Crystal	Space group	System	lab value	Theory	Remark	Result
La₂Ni₂Ga₃Al	Amm2	-	-	MACE-MPA-0 (machine-learned potential)	-	formation energy per atom -0.60 eV per atom
NaSnSb	P63mc	-	-	DFT (r2SCAN)	-	elastic stiffness coefficient c33 29.94 GPa; elastic stiffness coefficient c44 12.99 GPa; ν_VRH 0.249; vL (polycrystal) 3.189 km s⁻¹; transverse wave speed cT in a polycrystalline solid 1.843 km s⁻¹; Debye temperature from elastic constants 192.4 K
SnGe3	R3m	-1% biaxial strain in the (0001) plane	-	DFT-PBEsol	-	a-axis length 4.129 Å; c lattice constant 20.58 Å; D_calc 5.519 g/cc; mean NN distance 2.497 Å; shortest Ge–neighbor distance in the first coordination shell 2.451 Å; maximum distance from Ge to its first-shell neighbors 2.645 Å
LiAsSe₂	C2/m	initial symmetry P1̄	-	PET-MAD-S 1.6 (machine-learned potential)	-	formation energy per atom -0.63 eV per atom
InS (indium monosulfide)	-	two-dimensional crystal, strained -1.5% along both in-plane axes	-	MS2	-	ionization potential (IP) 6.69 eV
Na₄TeO₅	P1̄	-3.6% (100) biaxial strain	-	DFT-PBE	doubtful	reciprocal of the direction-averaged inverse hole effective mass 6.748 m_e
Pt₃Ni₃Sn₂	P4̄m2	-	-	PET-OMat-S (machine-learned potential)	-	G_VRH 59.00 GPa; VRH-averaged elastic modulus E 159.4 GPa; elastic stiffness coefficient c11 237.0 GPa; elastic stiffness coefficient c12 154.1 GPa; elastic stiffness coefficient c13 142.8 GPa; elastic stiffness coefficient c33 252.6 GPa
AgTlTe₂	I4̄m2	-	-	DFT (r2SCAN)	doubtful	D(E) averaged from about 0.2 eV below to about 0.2 eV above EF 0.364 states/eV per atom
TiWO₅	Cc	-	-	DFT-PBE	-	calculated bandgap energy 2.15 eV
Al₄AsSb₂P	Pm	-	-	DFT (r2SCAN)	-	average distance from the Al site to its 4 nearest neighbors 2.550 Å
rutile titanium dioxide	-	+3% strain applied along the [001] axis	unstrained TiO2 (P42/mnm): volume 10.40 Å³/atom (diffraction)	revPBE	-	V/N 10.9 Å³ per atom
inverse trirutile Cr₂TeO₆	-	-	-	DFT-PBE	not the ground state	net magnetic moment μ 0.66 μB/atom
Sn₃GeSi₂N₈	Pm	+2% strain applied along the [001] axis	-	DFT-PBE	-	elastic strain energy 2.424 meV/atom; uniaxial stress (tension positive) 2.942 GPa
MoP (molybdenum phosphide)	P6̄m2	-2.4% biaxial strain in (0001), no Poisson relaxation	-	DFT (LDA)	-	D(E) averaged from about 0.2 eV below to about 0.2 eV above EF 0.328 states/eV per atom; average electron speed at the Fermi level 7.143 10⁵ m/s; elastic strain energy 27.64 meV/atom; mean in-plane normal stress in the tension-positive convention -14.11 GPa
HgBe₃S₂Se₂	Pmm2	+2% (010) biaxial strain	-	DFT (r2SCAN)	-	maximum distance from Be to its first-shell neighbors 2.272 Å; strain component in the direction normal to (010) -1.166 %
MnFe₃Co₄	Cm	+2.4% (001) biaxial strain	-	DFT-PBEsol	-	spin polarization P close to the Fermi level -35.46 %; largest local magnetic moment (spin contribution) 2.701 μ_B; elastic strain energy 13.54 meV/atom; mean in-plane normal stress in the tension-positive convention 8.084 GPa